Formula & Symmetry & System & Theory & Remark & Result & observed \\
\hline
Sr2ZrRuO6 & No. 87 & - & DFT (PBEsol) & doubtful & maximum site-projected spin moment 1.061 μB & - \\
B2 AuMg & Pm-3m & - & MS2 & doubtful & ⟨vF⟩ 13.48 10⁵ m/s & - \\
ScN (scandium nitride) & No. 216 & on the lattice of InN & DFT (PBE) & - & average electronic part of the relative permittivity 6.628 & ScN (Fm-3m): electronic permittivity 8.3 (film, spectroscopic ellipsometry) \\
ordered HgSe0.5Te0.5 & No. 156 & +1.2% uniaxial strain along [11-20] & DFT-LDA & - & volume per atom 31.1 Å^3/atom & - \\
GaAlS3 & No. 8 & - & MACE-MPA-0 (machine-learned potential) & - & bulk modulus K 71 GPa & - \\
alpha-germanium telluride & - & +0.75% biaxial strain in the (0001) plane & DFT (PBE) & - & a-axis lattice constant 4.258 Å; lattice constant c 10.84 Å; ρ_calc 5.858 g/cc; average nearest-neighbor distance 2.862 Å; shortest Te nearest-neighbour distance 2.862 Å; distance from tellurium to the furthest atom in its first coordination sphere 2.862 Å & unstrained GeTe (R3m): density 6.14 g/cm³; unstrained GeTe (rhombohedral, R3m): a = 4.164, c = 10.69 Å (298 K, hexagonal axes) \\
Na4Mn4PAs3 & No. 25 & no spin & r2SCAN meta-GGA & - & DOS near EF (about ±0.4 eV) 0.796 states/eV per atom & - \\
InAuN2 & No. 166 & - & r2SCAN meta-GGA & - & DOS near EF (about ±0.2 eV) 0.567 states/eV per atom; ⟨vF⟩ 5.106 10⁵ m/s & - \\
TaCrAl10 & P312 & - & DFT-LDA & - & calculated electronic band gap 0.00 eV & - \\
rock-salt sodium bromide & - & +4.5% biaxial strain in the (001) plane, other dimensions held & DFT (PBEsol) & - & calculated minimum direct energy gap 3.812 eV & unstrained NaBr (Fm-3m): band gap 7.1 eV \\
Ru3Co2Ni & No. 123 & - & DFT (PBE) & - & DOS near EF (about ±0.2 eV) 1.512 states/eV per atom; spin polarisation of the electronic states near the Fermi level -30.29 %; maximum site-projected spin moment 1.474 μB & - \\
LaMoSb3 & Pbcm & - & DFT (PBE) & - & volume per atom 26.2 Å^3/atom & - \\
face-centered cubic cobalt & - & - & DFT-LDA & - & magnetization M 1.55 μB per atom & saturation moment per atom 1.7 μB (close-packed cubic) \\
Cd3Se3O10 & No. 4 & -4.5% biaxial strain in the (010) plane & DFT (PBEsol) & - & average in-plane stress (tensile positive) -4.659 GPa & - \\
InPO3 & R3m & - & rev-vdW-DF2 & - & ρ_calc 5.399 g/cc; average nearest-neighbor distance 1.685 Å; a-axis lattice constant 5.511 Å; lattice constant c 6.799 Å; mean distance between the indium site and the 3 closest atoms 2.255 Å & - \\
ordered W0.5Mo0.5N & No. 156 & +5.4% shear strain between [11-20] and [1-100] & PET-MAD-S 1.6 (machine-learned potential) & - & ΔE vs. the undeformed cell 12.92 meV per atom; stress in shear 7.994 GPa & - \\
Zr3TaAl2C2 & No. 156 & +1.5% uniaxial strain along [0001] & r2SCAN meta-GGA & - & ⟨ε⊥⟩ -0.382 % & - \\
Tl3AsSe3 (thallium arsenic selenide) & No. 160 & - & DFT (PBEsol) & - & heat of formation -0.26 eV atom⁻¹ & - \\
Ti4CN3 & No. 221 & on the lattice of Zr4CN3 & DFT (PBEsol) & - & average nearest-neighbor distance 2.290 Å; mean distance between the titanium site and the 6 closest atoms 2.290 Å & - \\
Ag2AuSn & No. 6 & - & r2SCAN+D3(BJ) & - & DOS near EF (about ±0.2 eV) 0.270 states/eV per atom & - \\
K3TaNb2O9 & No. 65 & -0.8% biaxial strain in the (001) plane & DFT (PBEsol) & - & a-axis lattice constant 5.594 Å; lattice constant b 16.78 Å; lattice constant c 3.999 Å; ρ_calc 5.555 g/cc; average nearest-neighbor distance 2.144 Å; shortest Nb nearest-neighbour distance 1.976 Å & - \\
alpha-Ti & P63/mmc & +0.5% uniaxial strain along [1-100] & DFT (PBE) & - & calculated electronic band gap 0.00 eV & unstrained Ti (P63/mmc): band gap 0 eV (a metal, no gap) \\
CuAlCr4S8 & F-43m & -1% biaxial strain in the (111) plane & MACE-MPA-0 (machine-learned potential) & - & volume per atom 17.4 Å^3/atom & - \\
MoSTe & - & sheet, -1% uniaxial strain along a shortest lattice vector & DFT (PBE) & - & calculated electronic band gap 1.02 eV & - \\